Simulation summary

PBE gives tetragonal LuCo$_2$SnGe (#107) a formation energy of -0.4 eV atom⁻¹.

LDA predicts that NaBiO3 (R3c) (started as Cc) has a formation energy of -1.2 eV atom⁻¹.

PBEsol gives cubic ScGe$_2$TaO$_6$ (#225) a formation energy of -2.1 eV atom⁻¹.

rVV10 gives MoWTe4 (P-6m2) a formation energy of -0.1 eV atom⁻¹.

vdW-DF-cx gives orthorhombic ordered Mg$_{0.75}$Zn$_{0.25}$O (#25) a formation energy of -2.5 eV atom⁻¹.

PBE gives MgNb2O6 (P42/mnm) a formation energy of -2.7 eV atom⁻¹. As measured, MgNb2O6 (Pbcn) has a formation enthalpy of -2576 kJ/mol (powder, DSC heat of reaction of MgO with Nb2O5).

PBE+U predicts that NaMnS2O8 (P321) has a formation energy of -1.9 eV atom⁻¹.

rev-vdW-DF2 predicts that 21R-SiC (R3m) has a formation energy of -0.3 eV atom⁻¹. In experiments on SiC (phase not stated), the formation enthalpy is -65.3 kJ/mol (298 K, marked uncertain).